Simulation summary

## Ca2NH [#166]
HSE06 results
theoretical Eg: 2.9 eV

## GaTaO4 [#12]
DSH results
theoretical Eg: 7.3 eV
experimental value: GaTaO4 (P2/c): band gap = 4.61 eV (powder, diffuse reflectance)

## Pt2Ge3SeTe4 [#44]
HSE06 results
theoretical Eg: 0.0 eV

## LiNO2 [#44]
r2SCAN results
theoretical Eg: 2.4 eV

## Ga3Al5 [Cmmm]
HSE06 results
remark: doubtful: it relaxed to a cell whose proportions differ from the given one's by over 8%
theoretical Eg: 0.0 eV

## HfCuAl [#71], in the HfCuZn lattice
EV93 results
theoretical Eg: 0.0 eV

## stannite CuZn2InS4 [I-42m]
HSE06 results
theoretical Eg: 2.1 eV

## GaAl3N4 [R3m], -2% biaxial strain in the (0001) plane
GW (G0W0@PBE) results
theoretical Eg: 3.9 eV
experimental value: Al0.75Ga0.25N (alloy, wurtzite, P63mc): band gap = 5.25 eV (film, 300 K, deep-UV photoluminescence)